Relaxed structures from a DFT study of interstitial Ti in MgAl2O4 (Fd-3m)

They can include metastable forms and reference structures, such as a clean host or a free molecule. Learned potentials proposed many of the starting structures, and made any amorphous part.

A periodic cell (Al24Mg12O48Ti, charge +4), relaxed in r2SCAN with forces of up to 0.13 eV/Å left:
85
Lattice="-8.0847 -4.0424 4.0424 -4.0424 4.0424 8.0847 -4.0424 8.0847 -4.0424" pbc="T T T"
Al -5.997 8.014 -2.071
Al -4.022 6.07 -2.023
O -5.919 6.121 -1.94
Mg -5.165 3.138 -0.848
O -5.869 7.901 -0.196
O -9.965 3.905 -0.139
O -4.125 6.121 -0.137
O -3.915 1.89 0.026
Al -8.085 4.048 0.02
Al -6.045 6.047 -0.009
Al -1.981 2.048 0.061
O -7.964 5.972 0.12
O -6.22 4.194 0.18
Mg -6.922 8.958 0.832
Mg -7.067 1.005 0.996
Mg -11.105 5.009 0.955
O -3.891 0.094 1.89
O -2.117 1.872 1.894
O -7.971 4.133 1.93
O -6.171 5.972 1.923
Al -10.065 0.048 2.02
O -10.193 1.891 1.955
Al -4.023 2.003 2.012
Al -8.067 6.022 2.005
Al -10.106 7.996 2.001
O -8.188 -0.142 2.114
O -5.929 2.137 2.128
O -12.201 3.918 2.097
O -4.152 3.914 2.132
Al -6.089 4.079 2.052
O -9.98 6.156 2.072
O -8.197 8.162 2.108
Mg -8.214 10.256 2.425
Mg -5.028 -1.029 3.03
Mg -9.069 3.04 3.071
Mg -5.05 7.044 3.065
O -8.208 6.21 3.836
O -8.187 -1.923 3.894
O -9.978 -0.149 3.905
O -9.994 7.961 3.879
Al -8.063 -0.019 4.033
Al -6.062 1.957 3.961
O -4.128 2.118 3.993
Al -12.09 4.003 4.006
Al -3.964 4.042 3.966
Al -10.128 6.054 3.961
Al -8.065 8.066 4.034
O -5.927 3.914 4.071
O -6.148 0.112 4.159
O -7.941 1.885 4.168
O -10.208 4.146 4.166
O -12 5.937 4.172
O -6.137 8.174 4.185
O -7.921 9.924 4.234
Mg -11.1 0.993 5.033
Mg -11.079 9.089 5.003
Mg -7.924 5.883 5.651
O -10.041 5.922 5.944
O -7.939 0.107 5.952
O -6.113 2.062 5.96
Al -10.189 4.009 6.049
Ti -6.047 4.029 6.046
O -4.074 4.095 5.964
O -12.033 4.159 5.957
O -7.933 7.976 5.96
Al -8.127 1.95 6.05
O -9.974 2.142 6.148
O -8.017 3.956 6.14
Al -12.102 6.045 6.056
O -5.975 5.991 6.144
Al -14.026 8.08 6.062
O -14.177 6.171 6.168
O -12.181 7.931 6.154
Mg -9.06 -1.042 7.07
O -8.191 2.13 7.937
O -9.973 3.927 7.937
O -12.213 6.155 7.939
O -6.161 4.137 8.032
Al -10.084 2.004 8.074
Al -8.119 4.008 8.141
Al -14.087 6.04 8.148
O -10.196 0.08 8.213
O -11.977 1.877 8.211
O -10.194 1.863 9.999
Al -12.04 2.057 10.098

A periodic cell (Al24Mg12O48Ti, charge +4), relaxed in r2SCAN with forces of up to 0.15 eV/Å left:
85
Lattice="-8.0847 -4.0424 4.0424 -4.0424 4.0424 8.0847 -4.0424 8.0847 -4.0424" pbc="T T T"
Al -4.168 6.059 -2.013
O -6.065 6.206 -1.906
O -4.221 6.197 -0.11
O -6.057 8.001 -0.117
O -3.947 2.008 0.047
Al -2.085 2.078 -0.019
Al -8.059 4.022 0.002
O -10.08 4.076 -0.009
Al -6.09 6.101 -0.004
O -6.232 4.198 0.125
O -8.157 5.953 0.135
Mg -7.059 1.044 0.997
Mg -7.118 9.138 1.036
O -3.871 0.279 1.783
O -2.117 2.009 1.861
O -10.218 2.065 1.938
O -8.103 4.169 1.933
O -6.228 5.981 1.899
Al -10.124 0.055 2.034
Al -2.003 0.097 1.957
Al -4.021 2.126 1.968
Mg -10.453 4.116 1.967
Al -6.056 4.086 2.022
O -10.074 6.098 2.024
O -5.956 2.183 2.145
O -4.159 4.005 2.124
Al -8.057 6.093 2.074
O -8.234 7.966 2.141
O -8.187 -0.064 2.152
O -12.308 3.934 2.154
Mg -4.724 -0.87 2.846
Mg -5.07 7.098 3.018
Mg -8.901 2.924 3.224
O -9.975 -0.043 3.922
O -4.133 2.188 3.911
O -5.947 4.03 3.927
O -8.264 6.189 3.929
O -10.035 7.963 3.925
O -8.18 -1.888 3.961
Al -5.979 2.167 4.049
Al -4.018 4.109 4.009
O -10.241 4.173 4.021
O -6.13 -0.158 4.146
Al -8.132 0.089 4.052
Al -12.251 4.064 4.076
Al -10.155 6.104 4.119
Al -8.109 8.103 4.062
Ti -6.411 -2.115 4.171
O -7.795 1.866 4.195
O -12.052 5.972 4.17
O -6.187 8.207 4.18
O -7.99 10.013 4.17
Mg -11.147 1.054 5.021
Mg -11.163 9.096 5.033
Mg -7.081 5.13 5.063
O -7.924 0.143 5.948
O -6.084 1.932 5.93
O -12.031 4.166 5.939
O -3.911 4.239 5.917
Al -10.116 4.065 6.042
O -10.247 5.958 5.964
O -7.988 8.242 5.965
Al -6.052 0.091 6.118
Al -8.023 2.058 6.086
O -9.956 2.168 6.077
O -8.196 3.956 6.114
Al -12.159 6.074 6.075
O -14.089 6.227 6.213
O -5.941 6.238 6.173
O -12.293 8.004 6.208
Mg -9.075 -0.978 7.048
Mg -5.003 3.112 7.082
Mg -9.145 7.132 7.061
Al -10.08 2.076 7.937
O -8.196 2.187 7.969
O -9.989 3.954 7.951
Al -8.069 4.132 8.01
O -12.301 6.207 7.992
O -6.164 4.234 8.129
Al -14.185 6.013 8.077
O -10.174 0.21 8.188
O -11.949 1.992 8.172
Al -10.118 -0.005 10.031
Al -12.195 2.093 9.989
O -10.212 1.958 10.263

A periodic cell (Al52Mg26O104Ti, charge +2, atomic moments summing to 1.8 μB), relaxed in r2SCAN:
183
Lattice="12.1271 4.0424 0 4.0424 0 12.1271 0 -12.1271 4.0424" pbc="T T T"
Mg 9.093 1.005 1.002
O 1.902 -2.119 1.896
O 9.992 -2.134 1.915
O 4.183 0.119 1.93
O 12.224 0.118 1.894
Al 2.002 -4.024 1.985
Al 8.084 -2.03 2.023
Al 6.084 -0.001 2.034
Al 12.117 2.024 2.01
O 3.913 -4.124 2.089
O 6.171 -1.906 2.14
O 10.189 2.127 2.146
O 7.979 -0.097 2.153
Mg 7.048 -5.07 3.045
Mg 3.024 -1.009 3.022
Mg 11.123 -1.015 3.019
O 3.884 -5.905 3.846
O 6.197 -8.218 3.888
O 12.01 -5.95 3.946
O 10.216 -4.153 3.947
O 2.104 -4.128 3.906
O 7.967 -1.924 3.943
O 6.186 -0.093 3.939
O 12.02 2.133 3.926
Al 8.109 -8.088 3.979
Al 10.107 -6.062 4.043
Al 1.963 -6.038 3.958
Al 4.012 -3.983 3.957
Al 12.115 -4.041 4.04
Al 6.059 -2.009 4.04
Al 8.119 -0.048 4.078
Al 10.148 1.987 4.075
O 4.161 -10.222 4.163
O 1.901 -7.958 4.158
O 9.977 -7.982 4.183
O 8.2 -6.175 4.163
O 5.93 -3.92 4.157
O 4.135 -2.124 4.169
O 12.237 -2.119 4.173
O 1.908 0.106 4.15
O 10.031 0.073 4.179
O 8.276 1.822 4.237
Mg 0.995 -11.13 5.047
Mg 9.112 -3.018 5.056
Mg 5.041 0.996 5.063
Mg 13.125 1.022 5.054
Mg 5.911 -7.932 5.723
Ti 4.171 -6.192 5.773
O 5.971 -10.08 5.967
O 8.058 -7.987 5.965
O 1.992 -6.166 5.958
O 9.984 -6.198 5.973
O 4.137 -4.011 5.961
O 12.236 -3.917 5.965
O 5.928 -2.124 5.963
O 8.212 0.075 5.988
O 10.027 1.891 5.987
Al 4.013 -10.15 6.058
Al 1.969 -8.13 6.052
Al 10.102 -8.104 6.077
Al 8.126 -6.029 6.059
Al 6.102 -3.986 6.055
Al 4.021 -2.001 6.077
Al 12.117 -2.01 6.08
Al 10.122 -0.013 6.084
Al 8.113 1.989 6.108
O 2.124 -10.008 6.167
O 3.947 -8.223 6.164
O 12.003 -8.197 6.175
O 6.201 -5.966 6.166
O 7.981 -4.14 6.171
O 2.124 -1.92 6.19
O 10.229 -1.918 6.19
O 3.922 -0.109 6.181
O 12.046 -0.114 6.2
Mg 11.11 -5.054 7.079
Mg 7.065 -1.011 7.095
Mg 2.856 -4.889 7.247
Mg 7.226 -9.242 7.255
O 3.926 -10.006 7.968
O 2.129 -8.199 7.956
O 10.189 -8.213 7.977
O 7.983 -5.945 7.971
O 6.172 -4.146 7.961
O 3.918 -1.917 7.976
O 12.041 -1.899 7.982
O 10.213 -0.117 7.99
Al 2.004 -10.124 8.09
Al 4.012 -8.131 8.114
Al 12.119 -8.085 8.084
O 5.957 -7.977 8.076
O 4.147 -6.172 8.074
Al 6.108 -6.032 8.115
Al 8.1 -4.024 8.097
Al 10.111 -2.021 8.097
Al 4.039 0.014 8.093
Al 12.084 0.032 8.122
Al 14.117 2.078 8.119
O 12.232 -6.175 8.188
O 9.999 -3.929 8.197
O 8.195 -2.13 8.198
O 5.948 0.123 8.196
O 12.211 1.945 8.212
O 13.953 0.206 8.284
Mg 9.109 -7.064 9.105
Mg 5.058 -3.01 9.102
Mg 13.127 -3.044 9.101
Mg 9.085 1.015 9.087
O 4.157 -7.965 9.96
O 12.234 -7.97 9.989
O 5.939 -6.183 9.959
O 14.039 -6.167 9.989
O 8.188 -3.93 9.994
O 9.996 -2.131 10
O 4.154 0.124 10
O 12.206 0.13 10.03
O 14.022 1.949 10.028
Al 6.071 -8.097 10.104
Al 14.139 -8.08 10.107
Al 4.026 -6.051 10.107
Al 12.123 -6.058 10.108
Al 10.107 -4.039 10.112
Al 8.086 -2.013 10.109
Al 6.068 0.019 10.11
Al 14.114 0.036 10.15
Al 12.114 2.039 10.101
O 6.178 -9.993 10.189
O 7.967 -8.206 10.184
O 10.217 -5.946 10.212
O 3.921 -4.155 10.186
O 12.017 -4.152 10.216
O 6.177 -1.894 10.213
O 14.26 -1.903 10.189
O 7.982 -0.101 10.221
O 10.205 2.135 10.195
Mg 3.028 -9.09 11.115
Mg 11.114 -9.072 11.126
Mg 7.061 -5.046 11.106
Mg 11.107 -1.015 11.131
Mg 15.159 3.055 11.125
O 7.965 -9.989 12.017
O 6.165 -8.189 11.992
O 14.255 -8.173 12.019
O 3.929 -5.955 11.997
O 12.014 -5.95 12.011
O 10.215 -4.148 12.013
O 7.979 -1.898 12.017
O 6.179 -0.1 12.023
O 14.258 -0.116 12.018
O 12.021 2.131 12.006
Al 6.058 -10.098 12.13
Al 8.08 -8.076 12.118
Al 10.102 -6.056 12.12
Al 4.038 -4.035 12.115
Al 12.122 -4.046 12.13
Al 6.059 -2.008 12.117
Al 14.143 -2.027 12.127
Al 8.087 -0.001 12.124
Al 10.114 1.997 12.064
O 4.153 -10.201 12.236
O 9.98 -7.962 12.226
O 8.181 -6.168 12.211
O 5.938 -3.919 12.21
O 14.038 -3.93 12.236
O 4.142 -2.124 12.228
O 12.237 -2.131 12.242
O 10.012 0.127 12.268
Mg 5.038 -7.085 13.117
Mg 13.135 -7.051 13.133
Mg 9.105 -3.02 13.12
O 5.957 -10.196 14.045
O 8.177 -7.962 14.017
O 9.981 -6.16 14.02
O 12.229 -3.939 14.047
Al 10.084 -8.064 14.141
Al 8.076 -6.057 14.108
Al 4.046 -10.095 14.153
O 12.015 -8.179 14.238
O 6.142 -5.936 14.214
Al 14.14 -4.044 14.153
O 3.928 -8.185 14.267
O 14.26 -5.953 14.268
Mg 7.094 -9.072 15.176

A periodic cell (Al24Mg12O48Ti, atomic moments summing to 1.7 μB), relaxed in r2SCAN with forces of up to 0.26 eV/Å left:
85
Lattice="-8.0847 -4.0424 4.0424 -4.0424 4.0424 8.0847 -4.0424 8.0847 -4.0424" pbc="T T T"
Al -4.029 5.998 -2.032
O -5.948 6.152 -1.972
O -4.139 6.173 -0.184
O -5.918 7.933 -0.227
O -10.113 3.923 -0.144
Al -8.103 4.056 -0.07
Al -6.072 6.03 -0.092
Al -2.109 2.011 -0.012
O -6.194 4.134 0.002
O -3.994 1.903 0.097
O -8.001 5.966 0.065
Mg -6.974 9.012 0.873
Mg -7.154 0.99 0.992
Mg -10.943 5.176 1.117
O -7.999 4.15 1.817
O -6.122 5.914 1.776
O -3.99 0.096 1.901
O -10.205 1.892 1.901
O -2.182 1.884 1.915
O -12.233 3.917 1.936
Al -6.046 4.033 1.887
Al -2.1 -0.026 1.978
Al -4.092 2 1.983
O -5.998 2.121 2.049
O -4.123 3.882 2.036
Al -7.989 6.052 2.039
O -8.214 -0.171 2.139
Al -10.216 8.033 2.116
O -9.884 6.218 2.2
O -7.862 7.909 2.239
Mg -5.119 -1.013 2.998
Mg -9.112 3.061 2.976
Mg -5.118 7.02 2.999
O -5.934 4.033 3.685
O -8.216 -2.091 3.938
O -9.996 -0.172 3.931
Al -6.198 2.065 3.922
O -4.228 2.113 3.924
Al -8.12 -0.003 4.026
Al -12.136 4.024 3.991
Al -4.09 4.044 3.955
O -8.093 6.022 3.975
O -6.276 0.096 4.079
O -8.098 1.871 4.061
O -10.267 4.121 4.107
O -12.044 5.92 4.091
Al -10.031 5.976 4.117
Al -8.021 7.924 4.106
O -9.897 7.769 4.179
O -6.11 8.158 4.207
O -7.93 9.956 4.171
Mg -11.072 9.097 4.918
Mg -11.117 1.001 4.994
Mg -6.962 4.769 5.144
O -6.445 2.72 5.613
O -8.035 0.11 5.928
O -12.106 4.122 5.906
O -3.965 4.123 5.934
Al -8.112 2.112 6.021
O -10.311 5.876 5.985
Al -12.166 6.054 6.012
O -7.926 8.154 5.986
Al -10.218 4.007 6.092
O -14.082 6.16 6.141
O -12.278 7.982 6.115
Al -6.052 8.037 6.072
O -10.058 2.118 6.152
O -8.402 4.023 6.204
O -5.964 6.124 6.177
Ti -4.752 1.943 6.278
Mg -9.142 -1.019 7.043
Mg -9.129 7.015 6.992
O -8.253 2.133 7.94
Mg -4.409 3.83 7.864
O -12.276 6.19 7.938
O -10.099 3.888 8.005
Al -10.143 2 8.056
Al -8.166 4.036 8.059
Al -14.12 6.002 8.085
O -10.266 0.082 8.156
O -12.047 1.888 8.161
O -6.259 4.169 8.204
Al -10.121 -0.01 10.038
O -10.255 1.874 9.972
Al -12.156 2.002 10.053

A periodic cell (Al24Mg12O48Ti, charge -1, atomic moments summing to 2.2 μB), relaxed in r2SCAN with forces of up to 0.19 eV/Å left:
85
Lattice="-8.0847 -4.0424 4.0424 -4.0424 4.0424 8.0847 -4.0424 8.0847 -4.0424" pbc="T T T"
O -6.075 6.354 -2.156
Al -4.009 6.015 -1.939
Al -6.387 6.53 -0.353
O -6.169 8.321 -0.354
Al -2.035 2.022 -0.121
O -10.035 3.902 -0.147
Al -8.144 3.97 0.047
O -3.948 1.912 0.075
O -8.066 5.944 0.117
O -6.332 3.805 0.35
Ti -4.773 5.319 0.737
Mg -7.098 1.038 0.967
Mg -11.101 5.008 1.009
Mg -7.14 9.115 1.063
O -10.161 1.824 1.753
O -2.122 2.009 1.775
O -3.97 0.143 1.853
Al -1.976 0.133 1.866
Al -4.076 2.006 2.014
O -8.226 4.056 1.986
Al -10.154 8.024 2.05
O -8.141 -0.164 2.07
Al -8.158 5.986 2.093
O -8.229 7.92 2.127
O -6.002 2.027 2.229
O -12.211 3.899 2.16
Al -6.382 3.853 2.196
O -4.084 3.855 2.193
O -10.063 6.159 2.157
O -6.345 5.682 2.282
Mg -5.117 -0.985 2.975
Mg -5.082 6.986 2.978
Mg -9.378 2.859 3.169
O -9.908 -0.197 3.793
O -8.158 -1.971 3.878
O -11.264 2.104 3.895
O -10.049 7.965 3.932
Al -8.057 -0.062 3.986
O -4.189 2.097 3.958
O -6.001 3.8 4.027
O -8.28 6.186 3.982
Al -8.114 8.063 4.035
Al -6.074 1.938 4.105
Al -12.091 3.886 4.106
Al -4.065 3.995 4.052
Al -10.14 6.064 4.099
O -6.206 8.128 4.062
O -7.998 9.96 4.124
O -6.193 0.048 4.192
O -8.002 1.855 4.175
O -10.157 4.248 4.241
O -12.018 5.901 4.201
Mg -7.114 5.051 5
Mg -11.159 9.074 5.031
Mg -10.581 0.687 5.289
O -8.078 0.069 5.95
O -3.929 4.108 5.936
O -7.976 8.158 5.915
O -6.194 1.838 5.994
O -11.996 4.143 6.017
O -10.235 5.987 6.018
Al -6.04 8.053 5.959
Al -8.074 2.023 6.09
Al -10.094 4.067 6.094
Al -12.132 6.033 6.078
O -5.937 6.142 6.08
O -14.052 6.165 6.143
Al -14.143 8.059 6.053
O -8.171 3.933 6.182
O -12.235 7.963 6.194
O -9.941 2.161 6.25
Mg -9.094 -1.139 7.136
Mg -5.068 3.007 7.074
Mg -9.13 7.13 7.117
O -12.308 6.118 7.939
O -8.188 2.14 7.983
O -9.998 3.939 7.993
Al -14.183 6.015 8.029
Al -10.097 2.022 8.097
Al -8.104 4.055 8.065
O -6.171 4.214 8.1
O -10.199 0.082 8.174
O -12.007 1.861 8.179
O -10.209 1.874 9.973
Al -12.12 1.979 10.065

A periodic cell (Al24Mg12O48Ti, charge -1, atomic moments summing to 2.2 μB), relaxed in r2SCAN with forces of up to 0.23 eV/Å left:
85
Lattice="-8.0847 -4.0424 4.0424 -4.0424 4.0424 8.0847 -4.0424 8.0847 -4.0424" pbc="T T T"
Al -3.997 6.099 -2.005
O -5.93 6.222 -1.983
O -4.2 6.171 -0.167
O -5.96 8.002 -0.183
O -10.032 3.983 -0.119
Al -6.065 6.07 -0.099
Al -2.037 2.049 -0.033
Al -8.098 4.084 -0.031
O -6.201 4.152 -0.008
O -7.976 5.995 0.033
O -3.941 1.891 0.075
Mg -7.116 1.035 0.923
Mg -7.009 9.156 0.936
Mg -11.118 5.113 0.994
O -6.088 5.925 1.707
O -2.121 1.908 1.848
O -7.977 4.223 1.841
O -3.917 0.105 1.879
Al -4.043 2.028 1.948
Al -6.048 4.076 1.896
Al -1.993 0.023 1.982
Al -10.089 0.059 2.029
O -10.196 2.006 1.991
O -5.96 2.154 2.011
O -4.108 3.918 2.033
Al -8.011 6.135 1.971
O -10.014 6.385 1.962
O -8.171 8.101 2.03
O -8.178 -0.094 2.119
O -12.205 3.984 2.132
Mg -5.078 -0.991 2.981
Mg -9.086 3.185 3.087
Mg -5.369 6.931 3.17
O -7.444 6.393 3.69
O -10.049 8.396 3.659
O -4.141 2.124 3.838
O -5.883 3.929 3.772
Al -10.401 6.575 3.772
O -8.202 -1.881 3.92
O -9.995 -0.091 3.926
Al -6.103 2.074 3.877
Al -8.101 0.034 3.996
O -6.176 0.209 4.037
Al -4.033 4.025 3.951
O -8.017 1.919 4.105
Al -12.155 4.021 4.09
O -12.101 5.997 4.149
Al -8.039 8.09 4.056
O -6.074 8.351 4.237
O -7.91 10.012 4.21
O -10.343 3.858 4.413
Ti -8.715 5.377 4.869
Mg -11.135 1.071 4.977
Mg -11.123 9.115 5.09
Mg -6.449 4.434 5.519
O -6.199 2.13 5.789
O -7.963 0.149 5.901
Al -5.977 0.193 5.872
O -4.083 4.126 5.934
O -12.262 4.085 6.025
O -7.929 8.247 5.99
Al -8.155 2.003 6.051
Al -12.166 6.016 6.146
Al -14.186 8.048 6.085
O -14.077 6.202 6.206
O -5.939 6.192 6.178
O -12.258 7.961 6.157
O -10.055 2.004 6.279
O -8.252 3.84 6.273
Al -10.404 3.854 6.255
O -10.372 5.663 6.416
Mg -9.161 -0.959 7.002
Mg -9.13 7.048 6.987
Mg -5.016 2.88 7.155
O -8.221 2.078 8.005
O -12.305 6.26 8.034
O -10.051 3.777 8.113
Al -8.139 4.002 8.111
O -6.173 4.145 8.104
O -10.254 0.055 8.23
O -12.048 1.877 8.198
Al -10.117 1.937 8.152
Al -14.132 6.126 8.161
O -10.256 1.842 10.035
Al -12.139 2.04 10.099

A periodic cell (Al24Mg12O48Ti, charge +4), relaxed in HSE06:
85
Lattice="-8.0847 -4.0424 4.0424 -4.0424 4.0424 8.0847 -4.0424 8.0847 -4.0424" pbc="T T T"
Al -4.038 6.096 -2.037
O -6.052 6.219 -1.915
O -9.967 3.972 -0.089
O -4.185 6.24 -0.132
O -6.129 8.037 -0.101
Al -2.06 2.031 -0.017
Al -8.081 4.019 0.03
Al -6.032 6.073 -0.007
O -4 1.885 0.115
O -6.186 4.225 0.127
O -7.99 6.154 0.082
Mg -7.063 1.002 1.043
Mg -11.111 5.103 0.979
Mg -6.231 8.52 1.8
O -10.221 1.908 1.89
O -2.208 1.914 1.892
Al -4.085 2.122 1.942
O -7.969 4.211 1.902
O -6.182 6.082 1.902
O -8.158 8.032 1.918
Al -1.991 0.054 1.974
Al -6.068 4.086 2.033
Al -8.107 6.05 2.04
O -8.232 -0.104 2.133
Al -10.118 0.013 2.051
O -3.999 0.088 2.093
O -5.973 2.181 2.148
O -12.269 3.975 2.137
O -9.979 6.2 2.117
Mg -4.434 -1.854 2.223
O -4.173 3.961 2.165
Mg -9.107 3.043 3.006
Mg -4.942 6.954 3.157
O -9.897 7.956 3.847
O -8.244 -1.892 3.946
O -10.06 -0.102 3.937
O -4.19 2.015 3.94
O -5.957 3.954 3.946
O -8.162 6.219 3.897
Al -8.179 -0.012 4.026
Ti -4.209 0.169 4.025
Al -6.197 2.129 4.042
Al -12.073 4.091 4.008
Al -10.081 6.05 4.024
O -6.189 8.242 3.971
O -6.055 0.129 4.144
O -8.015 1.881 4.133
Al -4.041 4.039 4.093
Al -8.063 8.106 4.095
O -10.215 4.154 4.167
O -11.991 5.993 4.151
O -7.992 10.009 4.158
Mg -10.942 9.011 4.915
Mg -11.147 1.044 5.048
Mg -7.097 5.071 5.068
O -8.003 0.098 5.937
O -12.166 4.181 5.928
O -10.219 5.968 5.94
O -7.982 8.217 5.949
O -6.244 1.899 5.953
O -3.977 4.123 5.975
Al -6.158 -0.004 6.084
Al -8.139 2.009 6.051
Al -10.124 4.048 6.071
Al -12.081 6.161 6.067
O -10.02 2.131 6.198
O -8.217 3.902 6.159
O -5.987 6.201 6.168
O -13.962 6.271 6.203
O -12.195 8.162 6.191
Mg -9.155 -1.041 7.078
Mg -5.094 3.018 7.068
Mg -9.121 7.1 7.084
O -10.025 3.924 7.962
Al -8.129 4.061 8.005
O -12.188 6.214 7.974
Al -10.161 1.99 8.087
O -8.223 2.141 8.13
Al -14.128 6.143 8.111
O -10.246 0.08 8.2
O -6.252 4.149 8.206
O -12.009 1.854 8.259
O -10.282 1.877 9.999
Al -10.188 -0.011 10.107
Al -12.142 2.015 10.147

A periodic cell (Al24Mg12O48Ti, charge +3, net moment 1 μB), relaxed in HSE06:
85
Lattice="-8.0847 -4.0424 4.0424 -4.0424 4.0424 8.0847 -4.0424 8.0847 -4.0424" pbc="T T T"
Al -4.044 6.09 -2.035
O -6.023 6.193 -1.95
O -9.964 3.945 -0.098
O -4.176 6.209 -0.129
O -6.093 7.971 -0.134
Al -2.06 2.083 0.023
Al -8.072 4.013 0.02
Al -6.011 6.031 0.014
O -3.993 1.933 0.131
O -6.185 4.176 0.103
O -7.977 6.043 0.089
Mg -7.053 0.998 1.042
Mg -11.09 5.079 0.993
Mg -7.681 9.91 1.84
O -10.243 1.941 1.897
O -2.184 1.944 1.926
O -7.975 4.149 1.901
O -6.183 5.945 1.902
Al -10.111 0.024 2.038
O -3.986 0.11 2.01
Al -1.992 0.064 2.01
Al -4.071 2.093 1.989
Al -6.071 4.05 2.028
Al -10.15 8.036 2.047
O -8.156 7.99 2.047
O -12.267 3.949 2.118
Al -8.071 6.007 2.068
O -9.958 6.155 2.131
Mg -4.46 -1.81 2.217
O -8.21 -0.084 2.161
O -5.959 2.155 2.155
O -4.167 3.95 2.156
Mg -9.093 3.017 3.039
Mg -5.089 7.102 3.016
O -8.224 -1.906 3.947
O -10.018 -0.079 3.944
O -8.149 6.167 3.926
O -9.901 7.911 3.876
Al -8.096 -0.01 4.049
Ti -4.05 0.008 4.05
Al -6.131 2.068 4.044
O -4.165 2.057 3.969
O -5.957 3.924 3.954
Al -4.07 4.087 4.038
Al -10.082 6.016 4.034
O -7.974 10.004 4.005
Al -12.131 4.067 4.05
Al -8.035 8.047 4.069
O -6.049 0.128 4.191
O -7.967 1.891 4.187
O -10.209 4.137 4.156
O -12.002 5.963 4.152
O -6.168 8.223 4.168
Mg -10.955 8.969 4.932
Mg -11.134 1.04 5.061
Mg -7.069 5.05 5.079
O -12.017 4.141 5.938
O -10.213 5.959 5.937
O -8.003 8.242 5.937
O -7.959 0.108 5.981
O -6.119 1.907 6.007
O -3.954 3.977 5.961
Al -8.099 2.01 6.093
Al -10.116 4.033 6.062
Al -12.113 6.032 6.055
O -9.984 2.117 6.202
O -8.182 3.9 6.205
O -13.953 6.227 6.198
O -5.971 6.183 6.205
O -12.23 8.165 6.181
Mg -9.137 -1.021 7.107
Mg -9.115 7.092 7.062
Mg -5.23 3.173 7.21
O -10.017 3.919 7.975
O -12.183 6.188 7.962
Al -10.196 2.012 8.065
O -8.21 2.138 8.137
Al -8.149 4.095 8.072
Al -14.074 6.088 8.119
O -10.262 0.112 8.197
O -12.086 1.912 8.223
O -6.283 4.231 8.266
O -10.316 1.873 9.987
Al -10.114 0.008 10.113
Al -12.156 2.068 10.129

A periodic cell (Al24Mg12O48Ti, charge +2, net moment 2 μB), relaxed in HSE06:
85
Lattice="-8.0847 -4.0424 4.0424 -4.0424 4.0424 8.0847 -4.0424 8.0847 -4.0424" pbc="T T T"
Al -4.04 6.083 -2.042
O -6.016 6.182 -1.962
O -9.967 3.941 -0.1
O -4.154 6.182 -0.142
O -5.984 7.952 -0.147
Al -2.051 2.083 0.023
Al -8.066 4.027 0.024
Al -6.007 6.039 0.011
O -3.978 1.948 0.122
O -6.171 4.165 0.108
O -7.959 5.977 0.107
Mg -7.056 1.004 1.041
Mg -11.089 5.08 0.985
Mg -7.664 9.858 1.784
O -10.235 1.935 1.892
O -2.171 1.949 1.923
O -7.974 4.141 1.912
O -6.177 5.942 1.908
Al -10.106 0.021 2.032
O -3.969 0.133 1.951
Al -1.987 0.057 2.015
Al -4.068 2.089 1.996
Al -6.071 4.05 2.029
Al -10.156 8.043 2.042
O -5.965 2.157 2.149
O -12.247 3.936 2.093
O -4.167 3.959 2.145
Al -8.074 6.011 2.062
O -9.971 6.151 2.134
O -8.174 7.967 2.106
O -8.212 -0.085 2.151
Mg -4.476 -1.76 2.272
Mg -9.105 3.024 3.041
Mg -5.086 7.096 3.017
O -8.224 -1.908 3.943
O -10.005 -0.08 3.939
O -5.971 3.934 3.95
O -8.164 6.152 3.936
O -9.923 7.907 3.89
Ti -4.051 0.007 4.049
Al -6.135 2.061 4.047
O -4.183 2.122 3.951
Al -12.154 4.059 4.049
Al -4.077 4.073 4.033
Al -10.091 6.017 4.035
O -7.965 9.996 4.005
Al -8.073 -0.001 4.051
Al -8.044 8.04 4.053
O -6.158 0.148 4.204
O -7.988 1.918 4.199
O -10.221 4.137 4.161
O -12.003 5.966 4.156
O -6.165 8.217 4.163
Mg -10.982 8.98 4.931
Mg -11.122 1.033 5.058
Mg -7.076 5.045 5.084
O -12.015 4.143 5.949
O -10.214 5.96 5.943
O -7.994 8.234 5.927
O -7.98 0.122 6.007
O -6.127 1.918 6.02
O -3.949 3.99 5.963
Al -8.102 2.017 6.099
Al -10.121 4.037 6.067
Al -12.112 6.036 6.056
O -9.992 2.123 6.208
O -8.19 3.908 6.215
O -13.955 6.225 6.196
O -5.97 6.182 6.199
O -12.235 8.153 6.179
Mg -9.139 -1.022 7.115
Mg -9.109 7.097 7.059
Mg -5.202 3.162 7.21
O -10.02 3.926 7.978
O -12.187 6.193 7.961
Al -10.189 2.015 8.071
O -8.219 2.146 8.137
Al -8.14 4.103 8.089
Al -14.08 6.085 8.113
O -10.259 0.116 8.2
O -12.082 1.907 8.224
O -6.261 4.234 8.251
O -10.314 1.875 9.989
Al -10.113 0.008 10.114
Al -12.157 2.063 10.129
